Compound & Space group & experimental value & Functional & Result \\
\hline
KSb5S8 & #7 & - & PBEsol & cell volume per atom 25.0 A^3/atom \\
gamma′-trinickel aluminide & #221 & net moment 0.0563 μB/atom (at a low temperature) & PBE & magnetic moment per atom 0.19 Bohr magnetons per atom \\
BGO & #220 & static permittivity 16 (eulytine, single crystal) & r²SCAN+rVV10 & static k value 15.7 \\
Os2La & #194 & a = 5.419, c = 9.083 Å (MgZn2 type (C14)) & r²SCAN+D3 & a-axis lattice constant 5.323 Å; c-axis lattice parameter 9.264 Å \\